DFT results

In the lab, BeH2 (amorphous) shows a formation enthalpy of -19 kJ/mol. At the HSE06 level, alpha-BeH2 [#72] shows a formation energy of -0.1 eV per atom. According to r²SCAN, monoclinic Pd2Au3 intermetallic [#12] has a magnetic moment of 0.0 μB per atom. At the r²SCAN level, the (1 0 1) face of anti-rutile Ti2N shows a surface energy of 2.8 J/m². According to r²SCAN, tetragonal copper gallium aluminum selenide CuGaAl4Se8 [#111] has a formation energy of -0.9 eV per atom. At the r²SCAN level, hexagonal AgAl5 intermetallic [#194] shows a ratio of the second-greatest to the greatest of the three principal plasma energies of 1, a share of sunlight that a flat surface absorbs of 13 %, a transmittance of daylight through a film 10 nm thick of 9 %, a plasmonic quality −ε1/ε2 at 633 nm of 1.54, a reflectance at 633 nm of 86 % and a contrast of the reflectance between polarisations at 633 nm of 4 points. At the r²SCAN level, tetragonal lithium yttrium hydride LiYH4 [#88] shows a formation energy of -0.6 eV per atom. At the r²SCAN level, the (210) surface of Sr21La6O26 [Fm-3m] shows a work function of 2.7 eV. According to r²SCAN, the (11-20) face of trigonal chromium beryllium silicide Cr2BeSi3 [#151] has a work function of 4.5 eV. According to Boltzmann equation in the hybrid HSE06, hexagonal Bi3(TeO6)(BO3) [#173] has a share of the lattice thermal conductivity that is tunnelling between modes at 300 K by the Boltzmann equation in HSE06 of 17.56 %, a ratio of the lattice thermal conductivity in HSE06 at 300 K in the best direction to that in the worst of 1.1, a lattice thermal conductivity in HSE06 at 300 K in the worst direction of 1.93 W/(m K), a mean width of the phonons, as a share of their frequency, in HSE06 at 300 K of 2.5 % and a mean lattice thermal conductivity at 300 K by the Boltzmann equation in HSE06 of 2.02 W/(m K). According to DD-r2SCANH with spin-orbit coupling, rhombohedral KTe2O6 [#166] has an excess of the least direct gap over the band gap by DD-r2SCANH of 0.00 eV. At the r2SCAN+U level, orthorhombic iron molybdenum oxide Fe2MoO6 [#60] shows a bulk modulus of 199 GPa. According to r²SCAN, Ta6O [C2/m] has a shear modulus of 85 GPa and a Young's modulus of 227 GPa. When SbAsO3 (P21/c) is measured, the volume is 16.33 Å³/atom (diffraction). According to r2SCAN+rVV10, monoclinic SbAsO3 [#14] has a volume of 17 Å³ per atom. According to r2SCAN+rVV10, SbB3N3 [P-3] has a shear modulus of 55 GPa and a Young's modulus of 137 GPa. According to PBEsol, orthorhombic Ag3Cd3In intermetallic [#40] has a volume of 19 Å³ per atom. According to r²SCAN, hexagonal Ni6GeSiB [#174] has a formation energy of -0.4 eV per atom.